Simulation summary

- CaAl2Si2-type As₂BaCd₂(101̄1) slab, d_slab = 10.4 Å: HSE06@PBE theoretical energy band gap 0.89 eV; vs measured: bulk As2BaCd2 (P-3m1): band gap 0.73 eV (powder, photoluminescence)
- CdO₃Sn(001) slab in No. 12, d_slab = 7.0 Å: HSE06@PBE theoretical minimum direct band gap 2.780 eV; vs measured: bulk CdO3Sn (Pnma): optical gap 3.0 eV (at an unstated temperature)
- 3R-S₂W in No. 160, 2D sheet, thickness of 2 layers: DFT-PBE (remark: doubtful) ionization potential 5.20 eV; vs measured: S2W (R3m): ionisation energy 5.74 eV (film, 1 layer)
- Sn3GeSi8 in C2: PET-OMAD-S (machine-learned potential) formation enthalpy 0.11 eV atom⁻¹
- Si₇Sn₅ in No. 1: DFT-PBEsol theoretical HOMO-LUMO energy gap ΔEHL 0.000 eV
- GaAlO3 in R32: HSEsol theoretical largest energy gap near the Fermi level 5.862 eV, theoretical HOMO-LUMO energy gap ΔEHL 5.862 eV; vs measured: GaAlO3 (alloy, R-3c): band gap 6.45 eV (film, XPS energy-loss onset)
- cuprostibite (Cu₂Sb), Sb-site Pb (Pb_Sb), substitution level 1/8: DFT-PBEsol ΔE_sub 0.47 eV
- rock-salt OSr(110) slab in No. 225, d_slab = 3.6 Å: DFT-PBEsol CBM depth below vacuum 1.28 eV; vs measured: OSr (Fm-3m): electron affinity 1 eV
- In4Ga2Se3S3 in Cm: PBE+D3 orientationally averaged effective hole mass (harmonic average) 0.367 mₑ
- IrO₄Ti in No. 65: DFT-PBE softest optical mode frequency at q = 0 (negative if unstable) -115.4 cm^-1
- Li₂NbO₆Ta(112̄0) slab in No. 148, d_slab = 7.7 Å: DFT-PBEsol CBM depth below vacuum 4.16 eV
- Se₃Zr in No. 11, 2D sheet, 1L: DFT-r2SCAN CBM depth below vacuum 4.99 eV
- C₂SiTi(112̄0) slab in No. 156, d_slab = 8.0 Å: DFT-HSE06 CBM depth below vacuum 3.26 eV
- hcp Li(0001) slab, d_slab = 10.0 Å: DFT-PBEsol electronic DOS in a window of about ±0.2 eV centered on the Fermi energy 0.518 states/eV per atom
- Ag₃Pd in No. 221: AM05 (remark: doubtful: it includes the strain energy of another functional's geometry) formation enthalpy -0.03 eV atom⁻¹
- ordered In₀.₅Ga₀.₅Se in No. 160: HSE06@PBE (remark: doubtful: the step to a band edge, which was taken from another method's bands, may not hold here) theoretical minimum direct band gap 0.746 eV